DFT results

With GGA-PBEsol, we obtain for PbSiGe2 [C2/m] (on the lattice of SnSiGe2) (remark: without LO-TO splitting) a highest zone-center phonon frequency of 388 cm⁻¹.
Calculations on AlMnCo2 [P4/mmm] with r²SCAN yield a density of states within about 0.2 eV of the Fermi level of 0.484 states/eV per atom, a mean Fermi velocity of 2.879 10⁵ m/s, a spin polarisation near the Fermi level of 49.27 % and a largest spin moment on one atom of 3.032 μB.
Calculations on Ca2Mg3Au [R-3m] with r2SCAN+SOC (remark: doubtful) yield a density of states within about 0.2 eV of the Fermi level of 0.606 states/eV per atom.
With GGA-PBEsol, we obtain for Cu2LaB2C [I4/mmm] a volume of 12.1 Å³ per atom.
With SevenNet-0+D3(BJ) (machine-learned potential), we obtain for 3R-MoS2 [R3m] (+3% uniaxial strain along [11-20], other dimensions held) a lowest optical phonon at the zone centre (negative if imaginary) of 226.5 cm⁻¹.
With LAK, we obtain for AlPd5 [C2/m] (on the lattice of Pd5Sn) a density of states within about 0.2 eV of the Fermi level of 0.738 states/eV per atom.
With GGA-PBEsol, we obtain for Zn3Ba2 [R-3m] a lowest optical phonon at the zone centre (negative if imaginary) of 50.47 cm⁻¹.
Calculations on tetragonal InAgSe2 with AM05 yield a formation energy of -0.39 eV per atom. Experiment gives it a formation enthalpy of -241.8 kJ/mol.
With AM05, we obtain for B3N2P [Imm2] (+1.2% biaxial strain in the (100) plane) an energy relative to the unstrained cell of 4.813 meV/atom and a mean in-plane stress, positive in tension of 8.557 GPa.
With LDA, we obtain for Sn2MgO5 [Cmcm] a calculated band gap of 1.97 eV.
Calculations on BaAuSi2P3 [P21/m] with MS2 (remark: doubtful: it includes the strain energy of another functional's geometry) yield a formation energy of -0.48 eV per atom.
Calculations on LuZnAsO [R-3m] with BLYP yield a formation energy of -1.87 eV per atom.
Calculations on Co3Si [P63/mmc] (+1.2% uniaxial strain along [0001]) with GGA-PBEsol yield a volume of 10.2 Å³ per atom.
With GGA-PBEsol, we obtain for LiSrSb [P63/mmc] an elastic constant C13 of 20.50 GPa, an elastic constant C33 of 48.57 GPa, an elastic constant C44 of 31.55 GPa, a median energy of the optical transitions of 2.790 eV, a Poisson's ratio (Hill average) of 0.178 and a longitudinal speed of sound in a polycrystal of 4.124 km/s.
With r2SCAN+D3(BJ), we obtain for InAl3PAsSb2 [Amm2] a mean electron effective mass of 0.19 electron masses.
Calculations on AlB2-type ScB2 (+3% uniaxial strain along [0001]) with SevenNet-0 (machine-learned potential) yield a volume of 10.2 Å³ per atom. In the lab, unstrained ScB2 (P6/mmm) shows a volume of 10.08 Å³/atom (diffraction).
Calculations on rhombohedral Bi2Te3 [R-3m] (-1.5% uniaxial strain along [11-20]) with RS-DDH yield a calculated smallest direct gap of 0.676 eV. Experiment gives unstrained Bi2Te3 (R-3m) a smallest direct gap of 0.18 eV.
With PET-OMat-S (machine-learned potential), we obtain for BiYK2Te4 [P2/m] (remark: without LO-TO splitting) a highest zone-center phonon frequency of 158 cm⁻¹.
Calculations on Rb3FrI4 [Cmmm] with PET-MAD-S 1.6 (machine-learned potential) yield a shear modulus (Hill average) of 5.31 GPa, a Young's modulus (Hill average) of 13.38 GPa, a Poisson's ratio (Hill average) of 0.260, a longitudinal speed of sound in a polycrystal of 2.082 km/s, a transverse speed of sound in a polycrystal of 1.185 km/s and an elastic Debye temperature of 103.6 K.
With r²SCAN, we obtain for Nb2Ta4C5N [Cm] a calculated band gap of 0.00 eV.
Calculations on Al3Ti2 [C2/m] with GGA-PBEsol yield a resistivity at 300 K of 63.8 μΩ cm.
Calculations on Ti2ZrNbN4 [Pmm2] (on the lattice of HfZrTi2N4) with r²SCAN yield a mean distance to the nearest neighbour of 2.179 Å and a mean distance from the Nb site to its 6 nearest neighbours of 2.216 Å.
With GGA-PBEsol, we obtain for In4Al3P6Bi [Cm] a lowest optical phonon at the zone centre (negative if imaginary) of 35.22 cm⁻¹.
Calculations on ordered PdAl0.75Ga0.25 [Im-3m] with MACE-MPA-0 (machine-learned potential) yield a bulk modulus of 145 GPa.